* ScIn₃O₆ in R3, No. 146, keeping the In₃AlO₆ lattice: PBE (remark: doubtful) hole mass (harmonic mean over directions) 1.911 m_e
* Mo₂SSe₃ in P3m1, No. 156, +1.5% (0001) biaxial strain, out-of-plane dimension fixed: PBE+D3(BJ) mean distance to the nearest neighbour 2.497 Å, shortest distance from Mo to its first shell of neighbours 2.425 Å, longest distance from Mo to its first shell of neighbours 2.541 Å
* Cd₆S₃Se₂Te in P3m1, No. 156: Stillinger-Weber (force field) volume 27.1 Å³ per atom
* L12 Pd₃Ni, keeping the Al₃Ni lattice: PBE bulk modulus 178 GPa
* rock-salt InN: GFN1-xTB (tight binding) (remark: without LO-TO splitting) top optical phonon 256 cm⁻¹ [expt.: InN (F-43m): highest zone-centre phonon = 457 cm⁻¹ (film, Raman scattering)]
* MoWO₆ in Cmm2, No. 35: PBE (remark: doubtful) mean electronic relative permittivity 5.732, long-wavelength refractive index (mean over directions) 2.394
* spinel Al₂CdS₄: PBEsol hole mass (harmonic mean over directions) 0.652 m_e
* CuAl2-type CrSb2 in I4/mcm, spins alternating (100) planes: PBEsol volume 19.0 Å³ per atom [expt.: CrSb2 (Pnnm): volume = 22.59 Å³/atom (diffraction)]
* AlB₅N₆ in Cm, No. 8, (100) in-plane biaxial strain of -1.2%: LDA energy relative to the unstrained cell 5.054 meV/atom, mean in-plane stress, positive in tension -10.35 GPa
* ZrGeSi in C2/c, No. 15: PBEsol density 6.279 g/cm³, mean distance to the nearest neighbour 2.682 Å, lattice constant a 5.136 Å, lattice constant b 8.745 Å, lattice constant c 5.199 Å, β of the conventional cell 119.6 °
* Al₂NiTa in I4̄m2, No. 119, uniaxial strain ∥ [110]: +3%: EAM (force field) (remark: doubtful: it relaxed to a cell whose proportions differ from the given one's by over 8%) volume 15.3 Å³ per atom
* trigonal BaSi₂ in P3̄m1, No. 164: rSCAN (remark: doubtful: it includes the strain energy of another functional's geometry) energy of formation -0.39 eV per atom [expt.: BaSi2 (Pnma): formation enthalpy = -36.6 kcal/mol (298 K)]
* HgCd₅S₆ in P3m1, No. 156, keeping the Cd₅HgSe₆ lattice: PBEsol (remark: without LO-TO splitting) top optical phonon 244 cm⁻¹
* SnSi₇ in Amm2, No. 38: PBEsol density 3.026 g/cm³, mean distance to the nearest neighbour 2.379 Å, lattice constant a 3.934 Å, lattice constant b 7.885 Å, lattice constant c 11.16 Å, mean distance from the Sn site to its 4 nearest neighbours 2.518 Å
* LaSi₂TaO₈ in I4̄m2, No. 119: r2SCAN volume 11.8 Å³ per atom
* VNb₅N₃ in Cm, No. 8: PBE volume 13.1 Å³ per atom
* PtTaS₄ in P2/m, No. 10, at a pressure of 6 GPa: PBE+D3(BJ) volume 17.2 Å³ per atom
* SrKCO₃F in P6̄m2, No. 187, uniaxial strain ∥ [0001]: +0.75%: PBEsol mean electron mass 0.61 electron masses
* ZrGa₂BaO₆ in P4/mmm, No. 123: PET-OMat-S (machine-learned potential) lowest optical phonon at the zone centre (negative if imaginary) -284.0 cm⁻¹
* WTaS₂Se₂ in P3m1, No. 156, uniaxial strain ∥ [112̄0]: -1.5%: optB88-vdW density of states within about 0.2 eV of the Fermi level 0.432 states/eV per atom
* SnPtAlLi in F4̄3m, No. 216: PET-MAD-S 1.6 (machine-learned potential) volume 16.1 Å³ per atom
* SnZrSi2O8 in I-4m2: SevenNet-l3i5 (machine-learned potential) shear modulus (Hill average) 85.69 GPa, Young's modulus (Hill average) 224.1 GPa, elastic constant C11 348.3 GPa, elastic constant C12 57.41 GPa, elastic constant C13 139.9 GPa, elastic constant C33 409.2 GPa
* Sc₃YLu₂O₉ in P3m1, No. 156, (0001) in-plane biaxial strain of +1.5%: MS2 hole mass (harmonic mean over directions) 1.026 m_e, energy relative to the unstrained cell 5.264 meV/atom, mean in-plane stress, positive in tension 4.561 GPa
* rock-salt ScS, (111) in-plane biaxial strain of +4.5%: PBE density of states within about 0.2 eV of the Fermi level 0.547 states/eV per atom, mean Fermi velocity 6.784 10⁵ m/s, energy relative to the unstrained cell 29.40 meV/atom, mean in-plane stress, positive in tension 5.982 GPa